First-principles data

r²SCAN+rVV10 run on CaPb2 (C2/m) finished: heat of formation = -0.45 eV atom⁻¹
r²SCAN+rVV10 run on holmium(III) selenide (Fddd, No. 70) finished: heat of formation = -2.19 eV atom⁻¹
DFT (r2SCAN) run on Fe2Ni5 (C2/c) finished: heat of formation = -0.05 eV atom⁻¹
DFT (r2SCAN) run on GdCu5Al7 (Imm2) finished: heat of formation = -0.37 eV atom⁻¹
DFT (r2SCAN) run on Pt₅ZnAl₂ (Cmmm, No. 65) finished: heat of formation = -0.83 eV atom⁻¹
DFT (r2SCAN) run on ilmenite AgSbO3 (R-3) finished: heat of formation = -1.13 eV atom⁻¹
DFT (r2SCAN) run on Os3Pt (I4/mmm) finished: heat of formation = 0.21 eV atom⁻¹
r²SCAN+rVV10 run on MgHgSi₂As₄ (I4̄, No. 82) finished: heat of formation = -0.23 eV atom⁻¹
DFT (r2SCAN) run on Mg16Nb31VO96 (P1) finished: heat of formation = -2.98 eV atom⁻¹
r²SCAN+rVV10 run on Er₄PdTe₃ (Cmmm, No. 65) finished: heat of formation = -1.34 eV atom⁻¹
r²SCAN+rVV10 run on Ga₁₅NbSe₄₀ (P1, No. 1) finished: heat of formation = -0.46 eV atom⁻¹
DFT (r2SCAN) run on CrB-type YbSi finished: heat of formation = -0.73 eV atom⁻¹ [lab value: formation enthalpy = -102.2 kJ/mol (298 K, Knudsen effusion mass spectrometry and weight loss)]
r²SCAN+U run on LiAg₃Mn₂O₆ (C2/m, No. 12) finished: heat of formation = -1.40 eV atom⁻¹
DFT (r2SCAN) run on BaHfN₂ (P4/nmm, No. 129) finished: heat of formation = -1.57 eV atom⁻¹
DFT (PBEsol) run on Sc₅Ge₂Te₂ (Cmce, No. 64) finished: heat of formation = -1.06 eV atom⁻¹
DFT (r2SCAN) run on AcNiIn (C2/m, No. 12) finished: heat of formation = -0.47 eV atom⁻¹